First-principles data

Compound, Symmetry, Case, Theory, Remark, Result, experiment
BaLaTi2O6 (barium lanthanum titanium oxide), P4/mmm, P = 20 GPa, WC, -, theoretical bandgap 0.00 eV, -
MnCoGe, P63/mmc, -, MACE-MPA-0 (machine-learned potential), -, cell volume per atom 12.6 A^3/atom, -
ordered Rb0.8Li0.2I, Immm, -, HSE06, -, theoretical lowest direct bandgap 4.645 eV, -
TiCr2VC2 (titanium chromium vanadium carbide), P6_3/mmc, -, PBEsol, doubtful, density of electronic states g(E) within roughly 0.4 eV on either side of the Fermi level 0.872 states/eV per atom; maximum atom-resolved spin moment 0.524 μ_B, -
ZrTaN2 (zirconium tantalum nitride), Pmma, using the TaNbN2 cell parameters, WC, -, density of electronic states g(E) within roughly 0.2 eV on either side of the Fermi level 0.336 states/eV per atom, -
ordered In0.625Ga0.375P, C2/m, -, PBEsol, -, cell volume per atom 18.9 A^3/atom, -
FeCuGa2, P4/mmm, -2.4% uniaxial strain along [001], SevenNet-0 (machine-learned potential), -, E_strained − E_unstrained 0.983 meV/atom; axial stress under uniaxial loading (tensile positive) -0.969 GPa, -
intermetallic Ca2NiAu3Ga4, P-4m2, +3.6% (100) biaxial strain, r²SCAN+rVV10, doubtful, density of electronic states g(E) within roughly 0.2 eV on either side of the Fermi level 0.483 states/eV per atom; E_strained − E_unstrained 17.30 meV/atom, -
Hf2Zr2NbN5 (hafnium zirconium niobium nitride), R-3m, -, r²SCAN, -, ρ 10.04 g/cm3; average nearest-neighbour interatomic distance 2.244 Å; lattice parameter a 3.201 Å; unit-cell parameter c 39.29 Å; ⟨d⟩ from the Zr site to its 6 NNs 2.297 Å, -
Hg2Zn4S3Se3, P3m1, -, MACE-MPA-0+D3(BJ) (machine-learned potential), -, bulk modulus K 63 GPa, -
ScOI, C2/m, -2% biaxial strain in the (100) plane, HSE06+D3, -, theoretical bandgap 3.04 eV, -
Li5PTe, P4/mmm, -, WC, -, orientationally averaged effective hole mass (harmonic average) 0.465 m_0, -
Ca3SeO6, R-3, -, DD-r²SCANH, -, theoretical bandgap 6.31 eV, -
intermetallic RhTi4Al5, P4/mmm, -, HSE06, -, density of electronic states g(E) within roughly 0.2 eV on either side of the Fermi level 0.545 states/eV per atom; G_VRH 80.91 GPa; Hill-averaged Young's modulus 201.5 GPa; C11 247.5 GPa; C12 61.15 GPa; C13 97.75 GPa, -
In3AlP3As, Pm, using the In3AlP3Sb cell parameters, HSE06, -, theoretical bandgap 1.03 eV, -
tantalum disulphide (TaS2), Fmm2, Cmm2 symmetry before relaxation, optB88-vdW, -, E_f -1.33 eV per atom, "TaS2 (P63/mmc): formation enthalpy = -354 kJ/mol, or -1.223 eV/atom (powder, Kubaschewski's thermochemical tables)"
intermetallic Ca2MgPd4Ga3, P-4m2, -, r²SCAN+SOC, -, E_f -0.75 eV per atom, -
Ba2Ni3O5, Immm, on the lattice of Ba2Cu3O5, PBEsol, doubtful: two programs disagree under PBEsol, maximum atom-resolved spin moment 0.728 μ_B, -
CaMgCo2Si2, P-3m1, -, PBEsol, -, theoretical bandgap 0.00 eV, -
In4Ga3N2As5, R3m, -, PBEsol, -, cell volume per atom 22.1 A^3/atom, -
Sr6In2O (strontium indium oxide), Fm-3m, uniaxial strain ∥ [111]: -1%, MS-B86bl, -, density of electronic states g(E) within roughly 0.2 eV on either side of the Fermi level 1.147 states/eV per atom, -
Y2Cu2In, P4/mbm, +1.6% uniaxial strain along [110], r²SCAN, -, mean ε_trans -0.525 %, -
intermetallic Ir3Fe3Ni, Cmcm, -, MACE-MPA-0 (machine-learned potential), -, E_f 0.01 eV per atom, -
carbon diselenide (CSe2), P4_2/mnm, P = 6 GPa, HSE06+D3, -, theoretical bandgap 1.62 eV, -